r2SCAN meta-GGA predicts that EuMg₂As₂ in P3̄m1, no. 164 has a shear modulus of 41 GPa and a Young's modulus of 98 GPa.

r²SCAN+rVV10 predicts that SnGeS₃ in P2₁/c, no. 14 has an exfoliation energy of 19.5 meV/Å² and an exfoliation energy without the dispersion term of 4.4 meV/Å².

r²SCAN+rVV10 gives a TlBC₄N₄(101) slab in I4₁/a, no. 88 a surface energy of 0.18 J/m².

the study of a defect (r²SCAN, against HSE06's band edges) predicts that B on Si's site in Ga2SiS in I-42d has a defect's formation energy in mid-gap, under the growth that favours it of 0.62 eV.

r2SCAN meta-GGA gives BaCaGdBiO6 in P-1 a density of 6.96 g/cm³, an energy above competing phases of 40 meV/atom and a cohesive energy of 5.34 eV/atom.

r2SCAN meta-GGA gives a La₄Pt₃(213̄1) slab in R3̄c, no. 167 an adsorption energy of H by r2SCAN of -0.64 eV, an adsorption energy of O by r2SCAN of -2.80 eV and an adsorption energy of H less that of O by r2SCAN of 2.16 eV.

r²SCAN+rVV10 predicts that SmInS₃ in R3c, no. 161 has a bulk modulus of 72 GPa.

r²SCAN+U, scaled to measurement gives CaTeO3 in P21 an energy of Mn²⁺'s emission from r2SCAN+U of 1.68 eV.

r²SCAN, Reuss's bound at 300 K predicts that Sc₅Hf₃N₈ in R3̄m, no. 166 has a Reuss bulk modulus at 300 K by r2SCAN of 227.9 GPa.

r2SCAN meta-GGA predicts that a Ta₂Nb₅W₅(311) slab in C2/m, no. 12 has a surface energy of 2.78 J/m².

r2SCAN meta-GGA gives PdPt₈ in I4/mmm, no. 139 a bulk modulus of 253 GPa.

r²SCAN+rVV10, against HSE06's band edges predicts that the point defect Mo_In in InAsS₄ in I4̄, no. 82 has a defect's donor level, below the conduction-band bottom of 1.38 eV, a defect's acceptor level, above the valence-band top of 1.83 eV and a defect's deepest level, from the nearer band edge of 1.38 eV.

RPA on RPBE's orbitals, for r²SCAN's lowest face gives B2 IrAl in Pm3̄m, no. 221 a surface energy by the RPA of 2.19 J/m².

r2SCAN meta-GGA gives a MgNiIn(010) slab in Fddd, no. 70 (without spin polarization) a surface energy of 1.18 J/m².

r²SCANh gives Mg₈Cd₇ZnO₁₆ in P1̄, no. 2 an energy of formation of -2.08 eV per atom.

r²SCAN+rVV10 gives La10Sn4O3 in I4/mmm a bulk modulus of 71 GPa.

r2SCAN meta-GGA predicts that the point defect V_O⁰ in Sr₂NiScPO₃ in P4/nmm, no. 129 (at the O-rich extreme) has a defect formation energy of 6.04 eV.

r²SCAN+rVV10 predicts that Ag3BiTe4 in P-1 has a density of 7.92 g/cm³, an energy above competing phases of 36 meV/atom, a cohesive energy of 2.85 eV/atom and a states at Fermi level of 0.01 per eV per atom.

r²SCAN, for its lowest face gives GdNi₅ in P6/mmm, no. 191 a surface energy of 2.02 J/m² and a work function of 4.11 eV.

r2SCAN meta-GGA predicts that Zr₂N in P4₂/mnm, no. 136 has a surface energy of the lowest termination of the easiest face at the N-rich limit of 2.00 J/m².

RPBE gives a HfTa₂N₄(201) slab in C2/m, no. 12 an adsorption energy of whole H2O in RPBE of -0.49 eV.

r²SCAN+rVV10 gives a TiTc₂Sb(110) slab in Fm3̄m, no. 225 a work function of 4.37 eV.

r2SCAN meta-GGA predicts that LuTiO3Br in C2/m has a bulk modulus of 96 GPa.

r2SCAN meta-GGA gives CaAlO(BO₃) in Ccc2, no. 37 an electronic permittivity by r2SCAN of 2.55.

r²SCAN+rVV10 predicts that K₂Li₂SnTe₄ in Ibam, no. 72 has a bulk modulus of 18 GPa.

r2SCAN meta-GGA gives ZrWAl₆ in P4/mmm, no. 123 a volume of 16.0 Å³ per atom.

HSE06 hybrid DFT predicts that HgSi₂₉N₄₀ in Pm, no. 6 has a theoretical band gap of 1.06 eV.

r²SCAN+rVV10 predicts that Mg(ClO₄)₂ in P2₁/c, no. 14 has an energy of formation of -0.59 eV per atom. Experimentally, it has a formation enthalpy of -0.53576 eV/atom (298 K).

r2SCAN meta-GGA gives dhcp La (without spin polarization) a volume of 37.3 Å³ per atom. When La (P63/mmc) is measured, the volume is 37.42 Å³/atom (diffraction).

r2SCAN meta-GGA predicts that Cs2Pt3Se4 in Fmmm has a bulk modulus of 22 GPa.

r2SCAN meta-GGA gives a Pb₁₆FeZr₁₅O₄₈(111) slab in P1, no. 1 a surface energy of 1.06 J/m².

r2SCAN meta-GGA predicts that stannite Cu2ZnGeS4 in I-42m has a theoretical band gap of 0.75 eV. Measurements on Cu2ZnGeS4 (I-42m) find a band gap of 2.25 eV (stannite, 300 K, direct).